Calculated properties

compound; symmetry; experiment; functional; Poisson's ratio from the Hill-averaged bulk and shear moduli; longitudinal sound velocity v_l (polycrystalline) [km/s]; transverse acoustic velocity v_T in polycrystalline form [km/s]; Debye temperature from elastic constants [K]
cubic BaF₂; #225; Poisson's ratio 0.31 (cubic, polycrystal, 293 K), longitudinal speed of sound 4.35 km/s (fluorite, polycrystal), transverse speed of sound 2.284 km/s (fluorite, 298 K, Hill average, pulse superposition), Debye temperature 282 K (from elastic constants, ultrasonic elastic constants at low temperature); DFT-PBEsol; 0.317; 4.391; 2.271; 281.1